Computed values

Compound	Space group	Case	Functional	Remark	Volume [Å³ per atom]	expt.
intermetallic RhCuAl4	P4/mmm	-	PBEsol	-	16	-
hexagonal-diamond germanium	-	ε_[11-20] = -1.5%, uniaxial	PET-OMAD-S (machine-learned potential)	-	23	unstrained Ge (Fd-3m): volume 22.64 Å³/atom (298 K, diffraction)
PbTi2SiO8	P3m1	1 GPa	LDA	-	23	-
W2TeO9	Cmmm	-	PET-OMat-S (machine-learned potential)	-	14	-
N-melilite (Y2Si3N4O3)	-	-	PBE	-	12	-
trigonal strontium digermanide	-	-	PBE+D3(BJ)	-	25	volume 25.11 Å³/atom (diffraction)
Ba2Hf2P3Cl3	P-6m2	-	PBE	-	26	-
Ga2AsSb	Pmc21	ε_[100] = -1%, uniaxial	SevenNet-0+D3(BJ) (machine-learned potential)	-	25	-
Bi2Sb2STe5	Pm	-	PET-MAD-S 1.6+D3(BJ) (machine-learned potential)	-	32	-
HfGe2Si3N8	Pm	-	PBEsol	-	12	-
La2MgGe3Si3	Amm2	-	SevenNet-0 (machine-learned potential)	doubtful: it relaxed to a cell whose proportions differ from the given one's by over 8%	23	-
HfZrCN	R3m	-3% (0001) biaxial strain	PBEsol	-	12	-
Hf3Nb4C3N4	Cm	ε_[010] = +1%, uniaxial	SevenNet-l3i5 (machine-learned potential)	-	12	-
Mn3PtO	P-4m2	-	MACE-MPA-0 (machine-learned potential)	doubtful	15	-
Co10NiCu	P3m1	-1.6% biaxial strain in the (0001) plane	EAM (force field)	-	11	-
La2FeScO6	P4/mmm	at 5 GPa	PBEsol	-	12	-